Computed values

| Crystal | Symmetry | Case | Method | Remark | Resistivity ρ at 300 K [μΩ-cm] | experimental value |
|---|---|---|---|---|---|---|
| Zr3CdC | Pm-3m | - | r2SCAN | - | 33.2 | - |
| Ti2VB2 | P4/mbm | - | PBEsol | - | 23.4 | - |
| Ca2AgY | P4mm | on the lattice of Ca2MgY | PBEsol | - | 53.5 | - |
| TaCu3 | P4/mmm | - | PBEsol | - | 17.4 | - |
| Ir3Ru | P4/mmm | - | r2SCAN | - | 6.3 | - |
| AgPt5 | P4/mmm | - | PBEsol | - | 14.3 | - |
| ordered Ti0.5Hf0.5C | R-3m | - | PBEsol | - | 14.2 | - |
| TaGeSb | P4/nmm | - | PBEsol | - | 46.9 | - |
| Ni3In | I4/mmm | - | PBEsol | - | 9.1 | Ni3In (P63/mmc): resistivity = 201 μΩ cm (film, 90 nm, in the basal plane, 300 K) |
| Cu5Si | R32 | - | PBEsol | - | 7.5 | - |
| BaPt2Zn4 | I4/mmm | - | PBEsol | - | 24.4 | - |
| ZrCu3S4 | P-43m | - | r2SCAN | doubtful | 152.5 | - |